Q: What does DFT-PBEsol give for Hg2SSe (space group P63mc) (remark: doubtful)?
A: The G_VRH is 13.51 GPa, the Hill-averaged Young's modulus is 37.45 GPa, the single-crystal elastic constant C11 is 73.11 GPa, the single-crystal elastic constant C12 is 50.59 GPa, the single-crystal elastic constant C13 is 39.83 GPa and the single-crystal elastic constant C33 is 86.79 GPa.

Task: estimate the SevenNet-0 (machine-learned potential) result for MgHf2Nb (space group Pmm2).
Answer: G_VRH 17.72 GPa and Hill-averaged Young's modulus 49.92 GPa

Q: What does Stillinger-Weber (force field) give for Cd7HgSe8 (space group P3m1)?
A: The G_VRH is 29.44 GPa, the Hill-averaged Young's modulus is 74.59 GPa, the single-crystal elastic constant C11 is 94.61 GPa, the single-crystal elastic constant C12 is 34.61 GPa, the single-crystal elastic constant C13 is 30.67 GPa and the single-crystal elastic constant C33 is 98.56 GPa.

Q: What does MACE-MPA-0 (machine-learned potential) give for PdS (space group Fm-3m)?
A: The G_VRH is 26.70 GPa, the Hill-averaged Young's modulus is 74.25 GPa, the ΔE (vs. P42/m phase) is 204.7 meV per atom, the ν (Hill average) is 0.390, the longitudinal sound speed in the polycrystalline material is 4.579 km s⁻¹ and the polycrystalline transverse sound velocity is 1.942 km s⁻¹.

Task: estimate the PET-MAD-S 1.6+D3(BJ) (machine-learned potential) result for WSe2 (space group P63/mmc) (on the lattice of WS2).
Answer: G_VRH 47.29 GPa, Hill-averaged Young's modulus 122.8 GPa, single-crystal elastic constant C11 244.3 GPa, single-crystal elastic constant C12 59.40 GPa, single-crystal elastic constant C13 48.27 GPa and single-crystal elastic constant C33 145.7 GPa
Experimentally, WSe2 (2H, P63/mmc) has a C33 of 52.1 GPa (few layers, 300 K, Raman spectroscopy with linear chain analysis). Experimentally, WSe2 (P63/mmc) has a Young's modulus of 258.6 GPa (monolayer).

Q: What does SevenNet-l3i5 (machine-learned potential) give for In2B2AlP5 (space group Cm)?
A: The G_VRH is 31.63 GPa and the Hill-averaged Young's modulus is 84.55 GPa.

Task: estimate the GFN1-xTB (tight binding) result for SC16 AlAs.
Answer: G_VRH 35.53 GPa, Hill-averaged Young's modulus 90.60 GPa, single-crystal elastic constant C11 115.5 GPa, single-crystal elastic constant C12 42.84 GPa, single-crystal elastic constant C44 35.01 GPa and ν (Hill average) 0.275
Experiment gives AlAs (F-43m) a shear modulus of 42.4 GPa and a Young's modulus of 116 GPa. Experiment gives AlAs (zincblende, F-43m) a Poisson's ratio of 0.26.

Task: estimate the optB88-vdW result for In3PAs2 (space group I-4m2) (remark: doubtful).
Answer: G_VRH 23.03 GPa, Hill-averaged Young's modulus 60.09 GPa, single-crystal elastic constant C11 86.56 GPa, single-crystal elastic constant C12 26.37 GPa, single-crystal elastic constant C13 40.90 GPa and single-crystal elastic constant C33 71.70 GPa

Q: What does MACE-MPA-0 (machine-learned potential) give for 2H-SiGe?
A: The G_VRH is 46.43 GPa, the Hill-averaged Young's modulus is 116.0 GPa and the ΔE (vs. Pmc21 phase) is 14.52 meV per atom.

Task: estimate the DFT-PBE result for Hg3SeTe2 (space group P3m1) (in the Cd3SeTe2 lattice) (remark: doubtful: the k-mesh, or the interpolation on it, may be too coarse).
Answer: G_VRH 12.07 GPa, Hill-averaged Young's modulus 32.91 GPa, single-crystal elastic constant C11 60.00 GPa, single-crystal elastic constant C12 32.93 GPa, ν (Hill average) 0.364 and longitudinal sound speed in the polycrystalline material 2.720 km s⁻¹

Task: estimate the MACE-MPA-0 (machine-learned potential) result for BaTaNb2O6 (space group Amm2).
Answer: G_VRH 46.40 GPa and Hill-averaged Young's modulus 126.2 GPa

Task: estimate the PET-OMAD-S (machine-learned potential) result for HfWTaC3 (space group P3m1).
Answer: G_VRH 167.0 GPa, Hill-averaged Young's modulus 422.2 GPa, single-crystal elastic constant C11 509.0 GPa, single-crystal elastic constant C12 175.9 GPa, single-crystal elastic constant C13 213.1 GPa and single-crystal elastic constant C33 464.1 GPa

Q: What does DFT (LDA) give for CdI2 (space group P42/nmc)?
A: The G_VRH is 6.74 GPa, the Hill-averaged Young's modulus is 17.77 GPa, the single-crystal elastic constant C11 is 35.89 GPa, the single-crystal elastic constant C12 is 6.17 GPa and the single-crystal elastic constant C13 is 12.47 GPa.
As measured, CdI2 (CdI2 type, P-3m1) has a shear modulus of 8.51 GPa (298 K, Hill average of single-crystal elastic constants, Brillouin scattering).

Task: estimate the PET-OMat-S (machine-learned potential) result for RuCuAl2 (space group P4/mmm).
Answer: G_VRH 86.34 GPa, Hill-averaged Young's modulus 218.2 GPa, single-crystal elastic constant C11 244.3 GPa, single-crystal elastic constant C12 115.8 GPa, single-crystal elastic constant C13 103.4 GPa and single-crystal elastic constant C33 250.7 GPa

Task: estimate the PET-OMat-S (machine-learned potential) result for B2 WMo (optimized from the CsCl prototype).
Answer: G_VRH 133.7 GPa, Hill-averaged Young's modulus 344.6 GPa, single-crystal elastic constant C11 474.5 GPa, single-crystal elastic constant C12 171.6 GPa and single-crystal elastic constant C44 122.9 GPa

Q: What does MACE-MPA-0 (machine-learned potential) give for Nb6HgSn (space group Pm-3)?
A: The G_VRH is 63.69 GPa, the Hill-averaged Young's modulus is 162.8 GPa, the single-crystal elastic constant C11 is 210.5 GPa, the single-crystal elastic constant C12 is 77.67 GPa, the single-crystal elastic constant C44 is 61.93 GPa and the ν (Hill average) is 0.278.

Q: What does PET-OMAD-S (machine-learned potential) give for MgTe (space group F-43m)?
A: The G_VRH is 9.08 GPa, the Hill-averaged Young's modulus is 25.33 GPa, the single-crystal elastic constant C11 is 46.53 GPa, the single-crystal elastic constant C12 is 37.19 GPa, the single-crystal elastic constant C44 is 14.13 GPa and the ν (Hill average) is 0.395.

Q: What does rev-vdW-DF2 give for TiPtS2Se2 (space group P2/m)?
A: The G_VRH is 21.68 GPa and the Hill-averaged Young's modulus is 54.74 GPa.

Task: estimate the SevenNet-l3i5 (machine-learned potential) result for PbGe3 (space group P3m1).
Answer: G_VRH 12.62 GPa, Hill-averaged Young's modulus 34.85 GPa, single-crystal elastic constant C11 66.02 GPa, single-crystal elastic constant C12 39.04 GPa, single-crystal elastic constant C13 39.35 GPa and single-crystal elastic constant C33 73.08 GPa

Q: What does DFT-PBEsol give for rock-salt GeSe (space group Fm-3m)?
A: The G_VRH is 50.15 GPa, the Hill-averaged Young's modulus is 120.7 GPa, the ΔE (vs. R3m phase) is 4.95 meV per atom, the ν (Hill average) is 0.203, the longitudinal sound speed in the polycrystalline material is 4.786 km s⁻¹ and the polycrystalline transverse sound velocity is 2.921 km s⁻¹.

Q: What does PET-OMat-S (machine-learned potential) give for MgBr2 (space group P63/mmc)?
A: The G_VRH is 8.88 GPa and the Hill-averaged Young's modulus is 24.11 GPa.

Task: estimate the MACE-MPA-0 (machine-learned potential) result for zinc-blende ScN (space group F-43m).
Answer: G_VRH 40.69 GPa, Hill-averaged Young's modulus 111.4 GPa, ΔE relative to the B1 phase 299.2 meV per atom, ν (Hill average) 0.369, longitudinal sound speed in the polycrystalline material 7.680 km s⁻¹ and polycrystalline transverse sound velocity 3.498 km s⁻¹

Task: estimate the PET-OMat-S (machine-learned potential) result for MoPtNi (space group Imm2).
Answer: G_VRH 103.4 GPa, Hill-averaged Young's modulus 271.9 GPa, ν (Hill average) 0.314, longitudinal sound speed in the polycrystalline material 5.240 km s⁻¹, polycrystalline transverse sound velocity 2.727 km s⁻¹ and Debye temperature Θ_D from the average sound velocity 377.7 K

Q: What does PET-OMat-S (machine-learned potential) give for CrPtPdNi (space group Cmmm)?
A: The G_VRH is 85.25 GPa and the Hill-averaged Young's modulus is 219.9 GPa.